Calculated properties

rhombohedral CsBa2TlI6 (space group R3, rhombohedral)
functional: TASK
calculated bandgap energy: 5.83 eV

Al6P2AsSb3 (space group P3m1), -1.5% biaxial strain in the (11-20) plane
functional: HISS
calculated bandgap energy: 1.02 eV

L12 MnPd3
functional: PBEsol+DMFT
calculated bandgap energy: 0.00 eV

monoclinic YAlI4 (space group C2/m, monoclinic), on the lattice of YGaI4
functional: DD-RSH-CAM
calculated bandgap energy: 1.57 eV

tetragonal Ca3Ti2O7 (space group I4/mmm, tetragonal)
functional: GW (G₀W₀@r²SCAN)
calculated bandgap energy: 3.75 eV
observed: Ca3Ti2O7 (Cmc21): band gap = 3.94 eV (single crystal, 300 K, optical absorption)

Na2TeSOF4 (space group Cm)
functional: HSE06
calculated bandgap energy: 3.29 eV

tetragonal ScPt2In (space group I-4m2, tetragonal)
functional: HISS
calculated bandgap energy: 0.00 eV

B19 TiNi
functional: optB88-vdW
calculated bandgap energy: 0.00 eV
observed: TiNi (austenite, Pm-3m): band gap = 0 eV (metallic, no gap)

monoclinic Cs4Cu4Te3Se (space group Cm, monoclinic), -3% uniaxial strain along [100]
functional: evGW@r²SCAN
calculated bandgap energy: 2.41 eV

tetragonal MgIn2SnS4 (space group I-42m, tetragonal)
functional: HSE06
calculated bandgap energy: 0.71 eV

chalcopyrite ZnGeAs2
functional: PBEsol+D3(BJ)
calculated bandgap energy: 0.35 eV
observed: band gap = 1.15 eV

tetragonal MgLa2SiO6 (space group I4/m, tetragonal)
functional: DD-r²SCANH+SOC
calculated bandgap energy: 5.82 eV